DFT results

We ran DFT (PBE) on K3CO3F (R-3c, No. 167) (under biaxial strain of +1% in the (10-10) plane) and found that its unit-cell parameter c is 16.59 Å, its density is 2.373 g/cm3, its average nearest-neighbor distance is 1.973 Å, its min. C–1NN distance is 1.304 Å, its longest C–X distance (X = first-shell neighbor) is 1.304 Å and its strain perpendicular to the (10-10) plane is -0.893 %. In experiments on unstrained K3CO3F (R-3c), a = 7.418, c = 16.392 Å (diffraction). When RuWO5 (Amm2) (+1.5% biaxial strain in the (100) plane) is calculated with PET-OMat-S (machine-learned potential), the cell volume per atom is 13.8 Å³ per atom. We ran DFT (PBE) on lithium copper oxide (Li3CuO3) (P42/mnm, No. 136) (under biaxial strain of -3% in the (001) plane) and found that its strain perpendicular to the (001) plane is 2.917 %. When lanthanum zirconium oxide (La2Zr2O7) (Fd-3m, No. 227) (+3% strain applied along the [001] axis) is calculated with PET-MAD-S 1.6 (machine-learned potential), the E_strain is 7.987 meV atom⁻¹ and the uniaxial stress σ (positive in tension) is 6.041 GPa. We ran DFT (PBEsol) on a 2D form of LaScGeI2 (cell parameters taken from LaYGeI2) and found that its average nearest-neighbor distance is 2.990 Å, its vertical distance between the top and bottom atoms is 6.901 Å and its ⟨d⟩ from the Sc site to its 6 NNs is 2.933 Å. We ran GFN1-xTB (tight binding) on Ga6AlInP8 (Pm) (-1.6% uniaxial strain along [010]) and found that its E_strain is 1.826 meV atom⁻¹ and its uniaxial stress σ (positive in tension) is -1.655 GPa. When LaScS3 (Pnma) is calculated with DFT (PBEsol), the directional harmonic mean hole mass ⟨1/mh*⟩⁻¹ is 0.417 m0. We ran DFT-LDA on In2Al2AsSb3 (R3m, No. 160) and found that its density of states within about 0.2 eV of the Fermi energy is 0.035 states/eV per atom. We ran HSE06@PBE on GeBi2Sb2Te7 (P-3m1, No. 164) (remark: doubtful: the step to a band edge, which was taken from another method's bands, may not hold here) and found that its calculated minimum direct band gap is 0.446 eV. When chalcopyrite CuGaS2 (under biaxial strain of -1.2% in the (100) plane) is calculated with CHGNet 0.3.0 (machine-learned potential), the E_strain is 0.493 meV atom⁻¹ and the average in-plane stress (tensile positive) is -0.304 GPa. When intermetallic Ag2In4Sn (I4mm, No. 107) (under biaxial strain of +2.4% in the (100) plane) is calculated with DFT (PBEsol), the unit-cell parameter c is 31.72 Å, the density is 8.097 g/cm3, the average nearest-neighbor distance is 3.002 Å, the min. Ag–1NN distance is 2.853 Å, the longest Ag–X distance (X = first-shell neighbor) is 3.655 Å and the strain perpendicular to the (100) plane is -2.660 %. We ran DFT (PBEsol) on ordered Mg0.75Zn0.25O (R-3m, No. 166) (under biaxial strain of -0.75% in the (10-10) plane) and found that its E_strain is 1.394 meV atom⁻¹. When ordered Ge0.125Si0.875 (Pm, No. 6) (under +1.5% shear between [010] and [100]) is calculated with DFT (PBEsol), the lowest optical-branch frequency at the BZ center (negative for an imaginary mode) is 79.75 cm-1. We ran PET-OMAD-S (machine-learned potential) on Ag3SBr (R32, No. 155) and found that its cell volume per atom is 21.8 Å³ per atom. We ran B3LYP on sodium manganese oxide (NaMnO2) (P-1, No. 2) and found that its maximum atom-resolved spin moment is 3.646 μB. When it is measured, the ordered moment is 2.92 μB (for Mn, neutron powder diffraction). When Zn2SSe (F-43m) is calculated with DFT (PBE), the energy per atom referenced to the P-4m2 atomic arrangement is 2.491 meV atom⁻¹. We ran DFT (PBE) on HfTaCN (R3m, No. 160) (cell parameters taken from HfZrCN) and found that its calculated E_gap is 0.00 eV. When intermetallic TaCoAl (Cmmm, No. 65) (at 3 gigapascals) is calculated with EAM (force field) (remark: doubtful: it relaxed to a cell whose proportions differ from the given one's by over 8%), the cell volume per atom is 14.5 Å³ per atom. When strontium gallium selenide (SrGa2Se4) (Cccm, No. 66) (under biaxial strain of -1.2% in the (010) plane) is calculated with r2SCAN meta-GGA, the E_strain is 2.011 meV atom⁻¹ and the average in-plane stress (tensile positive) is -0.965 GPa. We ran DFT (PBE) on CuGaPCl (R3m) (+1.5% uniaxial strain along [0001]) and found that its cell parameter a is 3.865 Å, its unit-cell parameter c is 19.67 Å, its density is 3.909 g/cm3, its average nearest-neighbor distance is 2.311 Å, its min. P–1NN distance is 2.206 Å and its longest P–X distance (X = first-shell neighbor) is 2.329 Å. We ran DFT-LDA on GaAlSb2 (R3m) and found that its lowest optical-branch frequency at the BZ center (negative for an imaginary mode) is 46.69 cm-1. When Ge5SSe2Te2 (P1) is calculated with DFT (PBEsol), the total energy minus that of the Cm configuration in which 0% of pairs are unlike is -0.003 meV atom⁻¹. When lanthanum iron gallium oxide (La2FeGaO6) (R-3, No. 148) (cell parameters taken from La2FeAlO6) is calculated with DFT (PBE), the magnetic moment is 0.50 μB/atom. We ran GFN1-xTB (tight binding) on In3GaN3As (P3m1) (+4.5% shear strain between [0001] and [11-20]) (remark: without LO-TO splitting) and found that its highest Γ-point phonon frequency is 449 cm-1. When ordered Ge0.75Sn0.25 (P-3m1, No. 164) is calculated with B3LYP (remark: doubtful: the step to a band edge, which was taken from another method's bands, may not hold here), the calculated minimum direct band gap is 0.347 eV. When GaAl2PAs2 (P3m1) (-1% uniaxial strain along [0001]) is calculated with GFN1-xTB (tight binding), the cell volume per atom is 22.0 Å³ per atom. We ran vdW-DF-cx on Co2ZnO3 (C2/m) (spins ferromagnetic) and found that its magnetic moment is 0.99 μB/atom. We ran DFT (PBE) on IrCu2Ti (F-43m) and found that its cell volume per atom is 13.8 Å³ per atom. When barium calcium niobium oxide (BaCaNb2O6) (P4/mmm, No. 123) is calculated with MACE-MPA-0 (machine-learned potential), the cell volume per atom is 13.7 Å³ per atom. We ran DFT (PBE) on κ-Fe3AlC (Pm-3m, No. 221) and found that its magnetic moment is 0.61 μB/atom. When ordered Mg0.25Zn0.75O (Pm, No. 6) (under biaxial strain of +0.75% in the (010) plane) is calculated with rigid-ion Morse (force field), the cell volume per atom is 11.9 Å³ per atom. When cesium copper silver oxide (Cs6CuAgO2) (P-6m2, No. 187) is calculated with r2SCAN meta-GGA, the cell volume per atom is 40.1 Å³ per atom.